[PET-OMat-S (machine-learned potential)] K4BeP2 (space group R-3m, no. 166): atomic volume = 32.7 Å³/atom [observed: volume 32.36 Å³/atom (diffraction)]
[MACE-MPA-0 (machine-learned potential)] CoCu3 (space group P-6m2, no. 187): atomic volume = 11.7 Å³/atom
[EAM (force field)] fcc tantalum: atomic volume = 17.7 Å³/atom [observed: Ta (P-421m): volume 18.44 Å³/atom (295 K, diffraction)]
[DFT (PBE)] ordered GeS0.25Se0.25Te0.5 (space group P2/m, no. 10): atomic volume = 24.2 Å³/atom
[DFT-LDA] ordered In0.75Al0.25As (space group Cc, no. 9): atomic volume = 26.1 Å³/atom
[revPBE] Pt2PdCoSi4 (space group Pm, no. 6): atomic volume = 14.6 Å³/atom
[MACE-MPA-0 (machine-learned potential)] CaPbZr2O6 (space group P4/mmm, no. 123): atomic volume = 14.6 Å³/atom
[PBE+D3(BJ)] ordered TiSSe0.75Te0.25 (space group P3m1, no. 156): atomic volume = 20.0 Å³/atom
[PET-OMAD-S (machine-learned potential)] titanium dioxide (TiO2) (space group Pnma, no. 62): atomic volume = 16.5 Å³/atom [observed: TiO2 (P42/mnm): volume 10.39 Å³/atom (300 K, diffraction)]
[MACE-MPA-0 (machine-learned potential)] HfZr2NbO8 (space group I-4, no. 82), under uniaxial strain of -3% in the [001] direction: atomic volume = 11.3 Å³/atom
[MACE-MPA-0 (machine-learned potential)] awaruite (Ni3Fe): atomic volume = 11.2 Å³/atom [observed: volume 11.14 Å³/atom (diffraction)]
[r2SCAN meta-GGA] ordered Ta0.5Nb0.5W2.5Mo0.5 (space group R3m, no. 160), +0.8% biaxial strain parallel to (0001): atomic volume = 16.5 Å³/atom
[r2SCAN meta-GGA] FeSb2S4 (space group Pnma) (remark: doubtful): atomic volume = 20.4 Å³/atom [observed: volume 21.77 Å³/atom (diffraction)]
[DFT (PBEsol)] PtNi3Al4 (space group Pm, no. 6): atomic volume = 12.6 Å³/atom
[r2SCAN meta-GGA] Zr3NbN4 (space group P-6m2): atomic volume = 11.7 Å³/atom
[DFT (PBE)] La2Ag3Cu3Al4 (space group Amm2, no. 38), under uniaxial strain of +1.6% in the [010] direction: atomic volume = 19.0 Å³/atom
[SevenNet-l3i5 (machine-learned potential)] Ti2YScO6 (space group P3m1, no. 156): atomic volume = 11.2 Å³/atom
[PET-OMat-S (machine-learned potential)] GeSi2O6 (space group C2, no. 5), +0.5% biaxial strain parallel to (001): atomic volume = 13.7 Å³/atom
[GFN1-xTB (tight binding)] In3BP4 (space group P-43m): atomic volume = 22.4 Å³/atom
[r2SCAN meta-GGA] ordered In0.75Ga0.25P0.5As0.5 (space group Cm, no. 8), under uniaxial strain of -0.5% in the [010] direction: atomic volume = 25.5 Å³/atom
[PET-OMat-S (machine-learned potential)] MnAuNiIn (space group F-43m): atomic volume = 16.1 Å³/atom
[DFT (PBE)] La3Si2 (space group P4/mbm, no. 127): atomic volume = 27.9 Å³/atom
[DFT (PBEsol)] Sr3Sn2O7 (space group Cmcm, no. 63): atomic volume = 14.2 Å³/atom [observed: volume 14.12 Å³/atom (diffraction)]
[SevenNet-0 (machine-learned potential)] WTaAg2 (space group Imm2, no. 44) (remark: doubtful: it relaxed to a cell whose proportions differ from the given one's by over 8%): atomic volume = 17.2 Å³/atom
[DFT-LDA] ordered TlGaSe0.5Te1.5 (space group Fmm2, no. 42): atomic volume = 28.0 Å³/atom
[DFT (PBE)] Y2Al3BN6 (space group Cm, no. 8), at 3 GPa: atomic volume = 12.1 Å³/atom
[SevenNet-l3i5 (machine-learned potential)] rock-salt lanthanum nitride: atomic volume = 18.7 Å³/atom [observed: volume 18.50 Å³/atom (diffraction)]
[DFT (PBE)] Ga4AlP5 (space group Imm2): atomic volume = 20.9 Å³/atom
[PET-MAD-S 1.6+D3(BJ) (machine-learned potential)] SnMoS4 (space group P-6m2, no. 187), +1.5% biaxial strain parallel to (0001): atomic volume = 20.6 Å³/atom
[rSCAN] Ru3Pt (space group Pm-3m): atomic volume = 13.9 Å³/atom
[DFT (PBE)] Ti2PtCu (space group P4mm, no. 99): atomic volume = 15.3 Å³/atom
[PET-MAD-S 1.6 (machine-learned potential)] In5GaP6 (space group Cm, no. 8): atomic volume = 24.7 Å³/atom